Calculated properties

When C18H11O7PRe2 in P-1 is calculated with r2SCAN+rVV10, the atomic volume is 12.2 Å³/atom.
When Ba8IrPt2Au in No. 65 is calculated with r²SCAN, the atomic volume is 44.2 Å³/atom.
We ran r²SCAN on Cu2PtGa in No. 11 and found that its atomic volume is 13.3 Å³/atom.
We ran r2SCAN+U on distorted infinite-layer CaFeO2 and found that its atomic volume is 12.8 Å³/atom. When CaFeO2 (P4/mmm) is measured, the volume is 12.69 Å³/atom (diffraction).
When GaH2(BH4) in No. 15 is calculated with r2SCAN+rVV10, the atomic volume is 9.8 Å³/atom.
We ran r2SCAN+U on Cs2MnZr3O8 in R3m and found that its atomic volume is 18.8 Å³/atom.
We ran r²SCAN on Ca2In3Sn4 in No. 12 and found that its atomic volume is 27.0 Å³/atom.
We ran r²SCAN on La2NiIn8 in No. 123 and found that its atomic volume is 24.9 Å³/atom.